Computed values

Sc2HfO5 in Cmcm by DD-r2SCANH with spin-orbit coupling -> calculated band gap 7.74 eV
CaGa2I6 in R3, start: r²SCAN by GW (G0W0@r2SCAN) -> calculated band gap 4.18 eV
Ga2TeS2 in I41md by an optimally tuned hybrid with spin-orbit coupling -> calculated band gap 3.53 eV
SrCd3O4 in Imm2 by DD-r2SCANH with spin-orbit coupling -> calculated band gap 2.10 eV
Na2CuAs in Cmcm by HSEsol -> calculated band gap 1.23 eV
Mg3Bi2Te in C2/m by r2SCAN+rVV10 -> calculated band gap 0.00 eV
Sm2Ga2Te in R-3m by HSE06 (remark: 4f levels left out) -> calculated band gap 0.00 eV
zincospiroffite (Zn2Te3O8) by HSE06 -> calculated band gap 4.75 eV; vs measured: band gap = 3.75 eV (single crystal, optical absorption)